Simulation summary

Task: estimate the r²SCAN+rVV10 result for a 2D form of WMoS2Se2 in Pmc2_1 (1-layer).
Answer: electron affinity (EA) 3.98 eV

Q: What does rVV10 give for a 2D form of ZnS2C2O6F6 in R-3 (2 layers thick)?
A: The electron affinity (EA) is 2.42 eV.

Task: estimate the DFT (PBEsol) result for a film with its surfaces parallel to the (10-10) planes of Na3Ba3As2Bi (≈7-Å-thick layer with the outermost Ba substituted by Ca, indices in the ordered crystal's lattice basis).
Answer: electron affinity (EA) 2.82 eV

Q: What does DFT-LDA give for a sheet of SiSbTe3 in R-3 (1 layer)?
A: The electron affinity (EA) is 4.21 eV.

Q: What does DFT (PBEsol) give for the (0 1 0) surface of double perovskite Ca2FeReO6 (5.5 Å thick film)?
A: The electron affinity (EA) is 4.25 eV.

Task: estimate the r²SCAN+rVV10 result for the (100) surface of Zr2N2O in I4/mmm (8.0 Å film).
Answer: electron affinity (EA) 2.30 eV

Q: What does HLE16 give for the (1 1 0) surface of RbSnCl2I in P-1 (4.6 Å thick film)?
A: The electron affinity (EA) is 3.02 eV.

Q: What does DFT (PBEsol) give for the (1 0 0) surface of LiCaBi in Pnma (3.8 Å thick film)?
A: The electron affinity (EA) is 2.04 eV.

Q: What does HSE06 hybrid DFT give for a film with its surfaces parallel to the (001) planes of EuCrO3 (ca. 8 Å thick, outermost oxygen exchanged for sulfur)?
A: The electron affinity (EA) is 6.38 eV.

Q: What does SCAN+rVV10 give for the (110) surface of KPbF2Br in Cmcm (10.8 Å film)?
A: The electron affinity (EA) is 1.40 eV.

Q: What does r2SCAN meta-GGA give for the (1 0 0) surface of TaNb2O6 in P4_2/mnm (9.8 Å thick film)?
A: The electron affinity (EA) is 4.59 eV.

Q: What does HSE06 hybrid DFT give for the (10-10) surface of Sc2Te3 in R-3 (8.1 Å film)?
A: The electron affinity (EA) is 4.38 eV.

Q: What does AM05 give for Y substituting for Sc in a sheet of ScI3 (1 in 8)?
A: The electron affinity (EA) is 3.85 eV.

Task: estimate the HSE03 result for the (11-20) surface of GaAlAsSb in R3m (10.4 Å thick film).
Answer: electron affinity (EA) 4.14 eV

Q: What does mTASK give for the (100) surface of GaAl4P4As in Imm2 (7.8 Å film)?
A: The electron affinity (EA) is 3.56 eV.

Task: estimate the DFT-LDA result for a 2D form of ordered GaSe0.5S0.5 in R3m (4 layers thick) (remark: doubtful).
Answer: electron affinity (EA) 3.95 eV

Task: estimate the PBEsol+D3(BJ) result for a 2D form of InGaSSe in P3m1 (4 layers thick) (remark: doubtful).
Answer: electron affinity (EA) 4.56 eV

Task: estimate the EV93 result for a 2D form of GeS in P3m1 (3 layers thick) (remark: doubtful).
Answer: electron affinity (EA) 5.37 eV
Experimentally, GeS (Pnma) has an electron affinity of 4.11 eV (photoemission ionisation energy minus band gap).

Task: estimate the DFT (PBEsol) result for the (1 0 0) surface of Ca2PdH4 in I4/mmm (7.0 Å thick film).
Answer: electron affinity (EA) 3.29 eV

Task: estimate the DFT-LDA result for a 2D form of HPbOI in C2/m (3 layers thick).
Answer: electron affinity (EA) 4.00 eV

Q: What does DFT (PBEsol) give for the (1 0 0) surface of Rb2NiAs2 in Cmcm (6.8 Å thick film)?
A: The electron affinity (EA) is 1.36 eV.

Task: estimate the DFT-LDA result for the (11-20) surface of Zn5S2SeTe2 in R3m (4.0 Å thick film).
Answer: electron affinity (EA) 3.11 eV

Q: What does DFT (PBEsol) give for the (11-20) surface of ordered CdS0.8Se0.2 in R-3m (7.7 Å thick film)?
A: The electron affinity (EA) is 4.94 eV.

Q: What does r²SCAN+D3(BJ) give for the (1 1 0) surface of InGaAlP3 in Cmc2_1 (7.7 Å thick film)?
A: The electron affinity (EA) is 3.63 eV.